Calculated properties

Bi3Te2Se (space group P-3m1, #164) | r²SCAN+rVV10 | V/N 33.3 Å^3/atom
HfRhSn (space group P-62c, #190) | r²SCAN | V/N 18.6 Å^3/atom
Bi6O8S (space group C2/m, #12) | r²SCAN | V/N 18.9 Å^3/atom
Ba2ZrSe2S2 (space group I4/mmm, #139) | r²SCAN+rVV10 | V/N 28.9 Å^3/atom
Sc2WC2 (space group C2/c, #15) | r²SCAN | V/N 14.0 Å^3/atom
NaSc3(H2PO3)6(HPO3)2 (space group P-1) | r²SCAN | V/N 11.5 Å^3/atom
Ti2VO5 (space group Cmcm, #63) | r²SCAN | V/N 11.4 Å^3/atom
Ba4PtO6 (space group R-3c, #167) | r²SCAN | V/N 17.5 Å^3/atom; vs measured: volume 17.26 Å³/atom (diffraction)
Ra2Mg16Ga (space group R3m) | r²SCAN | V/N 26.7 Å^3/atom
Ag2FeSnSe4 (space group I-4, #82) | r²SCAN | V/N 26.4 Å^3/atom
Sr6Pt (space group Pnma, #62) | r²SCAN | V/N 49.5 Å^3/atom
MgAlH5 (space group C2221, #20) | r²SCAN | V/N 8.9 Å^3/atom